Calculated properties

MgPbSSe (space group R3m) / PBEsol / cell length a 3.984 Å / cell parameter along the c axis 19.99 Å / ρ 6.210 g/cm3 / avg. NN distance rNN 2.760 Å
NaLaSn2O6 (space group Fm-3m), at 12 GPa / PBE / cell length a 7.960 Å / ρ 6.523 g/cm3 / avg. NN distance rNN 2.155 Å
Pt2Al3 (space group P-3m1) / PBEsol / cell length a 4.207 Å / cell parameter along the c axis 5.178 Å / ρ 9.856 g/cm3 / avg. NN distance rNN 2.512 Å / shortest Pt–neighbor distance in the first coordination shell 2.497 Å / longest Pt bond length in the first coordination shell 2.965 Å; vs expt.: a = 4.209 Å (hexagonal); Pt2Al3 (phase not stated): density 9.862 g/cm³ (phase stable below 1794 K, X-ray)
GeSi2O6 (space group C222) / PBEsol / cell length a 5.143 Å / lattice parameter b 9.049 Å / cell parameter along the c axis 5.669 Å / ρ 2.830 g/cm3 / avg. NN distance rNN 1.630 Å / shortest O–neighbor distance in the first coordination shell 1.615 Å
YSc2N3 (space group P-3m1), uniaxial strain ∥ [0001]: +1% / PBE / cell length a 3.285 Å / cell parameter along the c axis 8.132 Å / ρ 4.827 g/cm3 / avg. NN distance rNN 2.316 Å / shortest Y–neighbor distance in the first coordination shell 2.394 Å / longest Y bond length in the first coordination shell 2.394 Å
beta-Sn (space group I41/amd), at 3 GPa / PBEsol / cell length a 5.724 Å / cell parameter along the c axis 3.118 Å / ρ 7.719 g/cm3 / avg. NN distance rNN 2.966 Å / shortest Sn–neighbor distance in the first coordination shell 2.966 Å / longest Sn bond length in the first coordination shell 3.118 Å; vs expt.: Sn (beta-Sn, body-centred tetragonal, I41/amd) at ambient pressure: a = 5.832, c = 3.182 Å (300 K, X-ray diffraction); Sn (β (white), I41/amd) at ambient pressure: density 7.31 g/cm³ (293 K)
TiTa2Si6 (space group C222), +0.8% uniaxial strain along [100] / PBEsol / cell length a 4.766 Å / lattice parameter b 8.209 Å / cell parameter along the c axis 6.548 Å / ρ 7.497 g/cm3 / avg. NN distance rNN 2.555 Å / shortest Ta–neighbor distance in the first coordination shell 2.603 Å
Ta2O5 (tantalum pentoxide) (space group Pmmn), (010) plane strained biaxially by +1.5% / PBE / cell length a 3.928 Å / lattice parameter b 12.97 Å / cell parameter along the c axis 3.964 Å / ρ 7.270 g/cm3 / avg. NN distance rNN 1.910 Å / shortest Ta–neighbor distance in the first coordination shell 1.851 Å; vs expt.: unstrained Ta2O5 (phase not stated): density 8.02 g/cm³